Within r2SCAN, geikielite (magnesium metatitanate) is found to have an atomic volume of 10 Å3/atom. Experimentally, it has a volume of 10.25 Å³/atom (diffraction).